DFT results

F6 K1 Mn1 Rb2 (space group I4/m), S_F center (4-fold site), substituted fraction x = 1/18 by HSE06 hybrid DFT -> substitution energy 4.78 eV
Ag1 Ca1 La1 Mg1 (space group P4mm), Cd_Mg center, substituted fraction x = 1/8 by GGA-PBEsol -> DOS within ~0.4 eV of E_F 0.848 states/eV per atom
K2 S4 Sr1 Zn2 (space group C2/m) by vdW-DF3-opt1 -> calculated E_g 1.94 eV
La2PdCu (space group Amm2) by PET-OMat-S (machine-learned potential) -> bulk modulus B 55 GPa
NiAu2In, (100) film, about 8 Å thick ({110} on the underlying tetragonal axes), with Al for the outermost In by GGA-PBEsol (remark: doubtful) -> DOS within ~0.2 eV of E_F 0.470 states/eV per atom
Pb1 Se2 Sn1 (space group P2/m), S_Se center (site 4 of 4), substituted fraction x = 1/16 by AM05 (remark: doubtful: it includes the strain energy of another functional's geometry) -> substitution energy 0.12 eV
Ba3 O9 Sc2 Zr1 (space group P3̄m1), Mg_Sc center, 16.7% Mg doping by TM -> DOS within ~0.4 eV of E_F 0.874 states/eV per atom
Na2 Se4 Si1 Zn1(100) surface (space group I4̄), film 13.3 angstroms in thickness by GGA-PBEsol -> E_vac − E_CBM 3.53 eV
LuF₃ (lutetium fluoride) (space group Pm3̄m), neutral V_Lu center, calculated in a cell of 32 atoms by DD-r2SCANH -> calculated energy separation between the highest filled and lowest empty states 7.713 eV, net spin magnetisation per cell 3 μB, highest spin magnetic moment among all atomic sites 0.508 μB
Ag4 Br3 I1 (space group I4̄2m) by r2SCANh -> calculated largest spacing between adjacent energy levels near the Fermi level 2.255 eV, calculated energy separation between the highest filled and lowest empty states 2.255 eV [measured: AgBr0.75I0.25 (alloy, Fm-3m): band gap 2.45 eV (4.2 K, analysis of the indirect optical absorption edge)]
Cs2 F7 Pa1(001) surface (space group C2/c), film 13.9 angstroms in thickness by PET-MAD-S 1.6 (machine-learned potential) -> surface energy γ 0.21 J/m^2
Mo3 V1, (010) film, approximately 9 Å thick, {110} in cubic notation, with titanium replacing the outermost vanadium by r2SCAN meta-GGA -> work function 4.63 eV